Computed values

- HfInSn (Cmcm): r2SCAN mass per unit volume 10.25 g/cm3, ⟨dNN⟩ 2.956 Å, a-axis length 4.153 Å, b 15.38 Å, lattice constant c 4.178 Å, Hf-site bond length averaged over the 12 nearest neighbours 3.182 Å
- ZnZr₃ (Pmmn): PBEsol mean atomic volume 20.0 A^3/atom
- BeZnGeTe₄ (I4̄): PET-MAD-S 1.6 (machine-learned potential) B0 36 GPa
- CsNdS₂ (P6₃/mmc), +3% isotropic strain within the (0001) plane: r2SCAN calculated electronic band gap 1.34 eV
- PbGe₈Si₃ (P3m1): PBEsol B0 66 GPa
- Ti₂NbGe₃ (P6̄m2): PBEsol formation enthalpy -0.44 eV atom⁻¹
- Mn₂RhB₂ (Cmmm), +4.5% shear deformation between [010] and [001]: PBEsol net spin moment 0.75 μB per atom
- RbCa₃ZnPAs₂ (Pmm2): HSE06 conduction-band effective mass 0.23 m_e
- ZrTaAlC (P-6m2): LAK (remark: doubtful: it includes the strain energy of another functional's geometry) formation enthalpy -0.66 eV atom⁻¹
- Ge₃C (P6̄m2): PET-MAD-S 1.6 (machine-learned potential) formation enthalpy 0.59 eV atom⁻¹
- In₂GeTe (I4̄2d): HSE06 mean atomic volume 32.8 A^3/atom
- ZnAg₃ (Pm3̄m): HSE06 calculated electronic band gap 0.00 eV
- Cu₂GeTe₃ (Imm2): HSE06 mean atomic volume 27.1 A^3/atom
- Cs₂CaTe₂ (Ibam): r2SCAN mean atomic volume 50.7 A^3/atom
- Heusler TiCu₂Al: r2SCAN lowest optical phonon frequency at Γ (imaginary shown as negative) 143.8 cm-1
- ScAlCO (R3̄m): LDA calculated electronic band gap 0.26 eV
- HfSe₂ (R3̄m), 2 GPa: revPBE0 calculated minimum direct energy gap 2.871 eV; vs experimental value: HfSe2 (1T, P-3m1) at ambient pressure: smallest direct gap = 2.02 eV (reflectivity)
- rock-salt SrO: r2SCAN mean atomic volume 17.2 A^3/atom; vs experimental value: volume = 14.99 Å³/atom (diffraction)
- NbPd (P4/nmm): HSE06 (remark: doubtful: it includes the strain energy of another functional's geometry) formation enthalpy -0.39 eV atom⁻¹
- RaAlInTe₄ (I222), uniaxial [100] strain of +2.4%, laterally clamped: PBEsol lowest optical phonon frequency at Γ (imaginary shown as negative) 23.99 cm-1
- PtRuCuAl (P4₂/mmc): HISS net spin moment 0.35 μB per atom
- TiVW (I4mm): PBEsol calculated electronic band gap 0.00 eV
- Cs₂Li₂SSe (P4mm): CAM-B3LYP mean atomic volume 28.1 A^3/atom
- Hf3NbNi2 (Fmm2): OFR2 DOS near EF (about ±0.2 eV) 0.919 states/eV per atom
- hexagonal Sb2Te (P-3m1), -0.75% biaxial strain in the (10-10) plane: rVV10 mean atomic volume 33.4 A^3/atom
- Be₃Zn₅S₅Se₃ (P3m1): PBEsol (remark: without LO-TO splitting) highest optical phonon frequency at Γ 621 cm-1
- Hf4Cr (I4/m), on the lattice of Ta4Cr: PET-OMat-S (machine-learned potential) (remark: without LO-TO splitting) highest optical phonon frequency at Γ 239 cm-1
- CaAgGa3 (I-4m2): WC mean atomic volume 19.8 A^3/atom
- ZnC₄H₄O₄ (C2): MACE-MPA-0 (machine-learned potential) formation enthalpy -0.93 eV atom⁻¹
- K2PbGeBr6 (R3): r2SCAN+rVV10 directional harmonic mean hole mass ⟨1/mh*⟩⁻¹ 0.357 m_e
- Rb₄BiAsSb₄ (Fmm2): PBEsol (remark: doubtful: it relaxed to a cell whose proportions differ from the given one's by over 8%) formation enthalpy -0.31 eV atom⁻¹
- GeCu2O4 (C2/c), +2.4% uniaxial strain along [100]: PBEsol mean atomic volume 10.9 A^3/atom